trigonal InGa$_{2}$Sb$_{3}$ (P3m1, no. 156)
functional: PET-OMAD-S+D3(BJ) (machine-learned potential)
bulk modulus: 50 GPa

MgTe (F-43m)
functional: hybrid DFT (HSE06)
calculated band gap: 3.1 eV
observed: band gap 3.6 eV

Cu2InGaSe4 (I-4)
functional: HSEsol
calculated smallest direct gap: 0.999 eV

alpha-Ta$_{2}$C, under biaxial strain of -2% in the (0001) plane
functional: SevenNet-0 (machine-learned potential)
lowest optical phonon at the zone centre (negative if imaginary): 117.0 cm⁻¹